Simulation summary

At the r2SCAN+rVV10 level, ScInTe3 [Pnma] shows an E_f of -0.88 eV/atom.
At the r2SCAN+U level, Na4Cu3FeO8 [P2/m] shows an E_f of -1.28 eV/atom.
According to r2SCAN+rVV10, spinel Y2CdSe4 has an E_f of -1.77 eV/atom.
According to r2SCAN+rVV10, Sc3AlO6 [R-3] has an E_f of -3.78 eV/atom.
According to r²SCAN, PtBe [Pm-3m] has an E_f of -0.77 eV/atom.
According to r²SCAN, LiCa4In3 [Im-3m] has an E_f of -0.49 eV/atom.
At the r²SCAN level, La3MgO [Pm-3m] shows an E_f of -1.32 eV/atom.
At the r2SCAN+rVV10 level, Cs2K [I4/mmm] shows an E_f of -0.01 eV/atom.
According to r²SCAN, InAlO3 [P63/mmc] has an E_f of -2.55 eV/atom.
According to GGA-PBEsol, YMg2In3 [Pmmm] has an E_f of -0.27 eV/atom.
When CsPbI3 (Pnma) is measured, the formation enthalpy is -538.9 kJ/mol (solution calorimetry in DMSO). According to HSE06+D3, cesium lead iodide [Pnma] has an E_f of -1.15 eV/atom.
At the r²SCAN level, Mg3TaIr4 [P4/mmm] shows an E_f of -0.63 eV/atom.
At the HSE level, Sr3MgGeN4 [Pnna] shows an E_f of -0.68 eV/atom.
At the r2SCAN+U level, Li2Mn3Si2O8 [P1] shows an E_f of -2.53 eV/atom.
According to r2SCAN+rVV10, ScNbTc [P4/nmm] has an E_f of -0.30 eV/atom.
At the r2SCAN+D4 level, Ge4SeS3 [P-1] shows an E_f of -0.27 eV/atom.
At the r2SCAN+rVV10 level, YNi2Ga2 [P4/nmm] shows an E_f of -0.61 eV/atom.
At the r2SCAN+rVV10 level, K5AsS4Br2 [Amm2] shows an E_f of -1.30 eV/atom.
At the GGA-PBEsol level, CoIr3 [I4/mmm] shows an E_f of 0.01 eV/atom.
As measured, TiO2 (phase not stated) has a formation enthalpy of -938.7 kJ/mol (298 K). According to HSE, titanium dioxide-II [Pbcn] has an E_f of -3.18 eV/atom.
According to r2SCAN+D4, Sc2SiI2 [R-3m] has an E_f of -1.17 eV/atom.
At the r²SCAN level, La4GeAsTe2 [R-3m] shows an E_f of -1.71 eV/atom.
According to r²SCAN, NaBa3Ru2O9 [P63/mmc] has an E_f of -2.12 eV/atom.
According to r²SCAN, VCoAs [Pnma] has an E_f of -0.44 eV/atom.